First-principles data

According to r2SCAN, Hf₂PtNiGe₂ in R3m has a density of 11.76 g/cm³, a mean distance to the nearest neighbour of 2.539 Å, a lattice constant a of 4.226 Å, a lattice constant c of 20.72 Å and a mean distance from the Hf site to its first shell of neighbours of 2.740 Å. At the PBEsol level, Hg3CdS2Se2 in Cmm2 (remark: doubtful: two programs disagree under PBEsol) shows an extinction coefficient at 589 nm of 0.942. According to r2SCAN, SrMoS₃ in Pm-3m has a volume of 21.5 Å³ per atom. At the r2SCAN level, LaYRh₂In₄ in C2/m (external pressure of 1.5 GPa) shows a lattice constant a of 10.06 Å, a lattice constant b of 4.451 Å, a lattice constant c of 15.80 Å, a density of 8.383 g/cm³, a mean distance to the nearest neighbour of 2.748 Å and a shortest distance from Rh to its first shell of neighbours of 2.695 Å. According to MACE-MPA-0+D3(BJ) (machine-learned potential), Sb₄Ta₂O₁₁ in P-1 (ε_biax = +1.5% in the (001) plane) has a volume of 14.9 Å³ per atom. At the HSE06+D3(BJ) level, ScSb₅Te₉ in P3m1 shows a computed smallest direct gap of 0.567 eV. According to HSE06, indium monosulfide in I4/mmm has a computed band gap of 0.71 eV. Experimentally, InS (Pnnm) has a band gap of 1.9 eV (single crystal, 300 K, optical measurements). At the PBEsol level, Sc₅Rh₄Cu in P4/mmm (+1.5% [100]/[001] shear strain) shows a density of states within about 0.2 eV of the Fermi level of 0.434 states/eV per atom, an energy relative to the unstrained cell of 0.621 meV/atom and a shear stress of 0.844 GPa. At the r2SCAN level, Fe₇Co₃PdNi₃ in P4mm (remark: doubtful: it relaxed to a cell whose proportions differ from the given one's by over 8%) shows a net magnetic moment of 2.08 μB per atom. According to r2SCAN, NiRh₇Pd₂ in C2 (ε_biax = -0.8% in the (001) plane) has a net magnetic moment of 0.27 μB per atom. According to MVS, ScGa₂YN₄ in Pmm2 has an onset of strong absorption (10 per μm) of 3.678 eV, a reflectance at 589 nm of 19.11 %, a refractive index at 589 nm of 2.554, an extinction coefficient at 589 nm of 0.000, a refractive index at 193 nm of 2.080 and an extinction coefficient at 193 nm of 1.581. According to MACE-MPA-0 (machine-learned potential), CoNi₄ in I4/m has a shear modulus (Hill average) of 106.0 GPa, a Young's modulus (Hill average) of 273.9 GPa, an elastic constant C11 of 337.7 GPa, an elastic constant C12 of 148.1 GPa, an elastic constant C13 of 174.1 GPa and an elastic constant C33 of 305.8 GPa. According to mBEEF, TiPt₂Se₃Te₃ in P3m1 has a computed band gap of 0.00 eV. At the LDA level, HfTaSnS₆ in Cm shows a computed band gap of 0.00 eV. At the SevenNet-l3i5 (machine-learned potential) level, AgC2N3 in Pnma (+1.5% biaxial strain in the (001) plane) (remark: doubtful: it relaxed to a cell whose proportions differ from the given one's by over 8%) shows an energy relative to the unstrained cell of 0.406 meV/atom and a mean in-plane stress, positive in tension of 0.220 GPa. According to r2SCAN, RaCr2Bi2 in I4/mmm (at 0.5 GPa) has a computed band gap of 0.00 eV. According to LDA, In3LaAs2 in P-3m1 (on the lattice of Li3LaAs2) has a density of states within about 0.2 eV of the Fermi level of 0.546 states/eV per atom. According to PET-OMat-S (machine-learned potential), Mn₂AlIn in P4/mmm (remark: without LO-TO splitting) has a highest zone-center phonon frequency of 268 cm⁻¹. At the HSE06 level, Sb₄SeS in P-3m1 (lattice fixed to that of Bi₄SeS) shows a density of states within about 0.4 eV of the Fermi level of 0.466 states/eV per atom. At the r²SCAN-L level, La₂Rh₄PdAs₃ in P-4m2 shows a density of states within about 0.2 eV of the Fermi level of 0.551 states/eV per atom. According to r2SCAN, Ga₄AlAsBi₄ in Imm2 has a density of 6.721 g/cm³, a mean distance to the nearest neighbour of 2.677 Å, a lattice constant a of 4.398 Å, a lattice constant b of 4.399 Å, a lattice constant c of 31.08 Å and a mean distance from the Bi site to its 4 nearest neighbours of 2.728 Å. According to HSE06, Ti4CoCu8Al3 in P4/mmm (at 12 GPa) (remark: doubtful: the cell isn't fully relaxed) has a volume of 12.7 Å³ per atom. At the r2SCAN level, WCrSi₄C₆ in P3m1 shows a volume of 11.0 Å³ per atom. At the HSE06 level, MnPtCoAl in F-43m shows a formation energy of -0.83 eV per atom. At the r2SCAN level, NbAlCo in P6₃/mmc (lattice fixed to that of NbRuCo) shows an elastic constant C33 of 339.2 GPa, an elastic constant C44 of 85.58 GPa, a largest spin moment on one atom of 0.000 μB, a Poisson's ratio (Hill average) of 0.337, a longitudinal speed of sound in a polycrystal of 6.700 km/s and a transverse speed of sound in a polycrystal of 3.321 km/s. According to PBEsol, ScCoZn in Imma has a density of states within about 0.2 eV of the Fermi level of 0.705 states/eV per atom. At the PBEsol level, potassium uranate in I4/mmm (+3% biaxial (100) strain at constant perpendicular cell length) shows a lowest optical phonon at the zone centre (negative if imaginary) of 79.38 cm⁻¹, a mean electronic relative permittivity of 3.744 and a long-wavelength refractive index (mean over directions) of 1.935. At the OFR2 level, Nb₄Se₃S₅ in Cm (Cm atomic arrangement with 50% mixed pairs) shows a density of states within about 0.4 eV of the Fermi level of 0.544 states/eV per atom. At the LDA level, C₈H₆I₄ in P-1 (remark: doubtful) shows a mean electron effective mass of 5.13 electron masses. At the r2SCAN level, RuNi₆Pd₂ in Immm (remark: doubtful) shows a density of states within about 0.2 eV of the Fermi level of 0.818 states/eV per atom and a largest spin moment on one atom of 1.795 μB. According to PBEsol, Sc₂TiZnN in P4/mmm (-4.5% strain applied along the [001] axis) has a computed band gap of 0.00 eV. At the r2SCAN level, V4N3 in R-3m shows a density of 6.131 g/cm³, a mean distance to the nearest neighbour of 2.002 Å, a lattice constant a of 2.906 Å, a lattice constant c of 27.30 Å and a mean distance from the V site to its first shell of neighbours of 2.030 Å.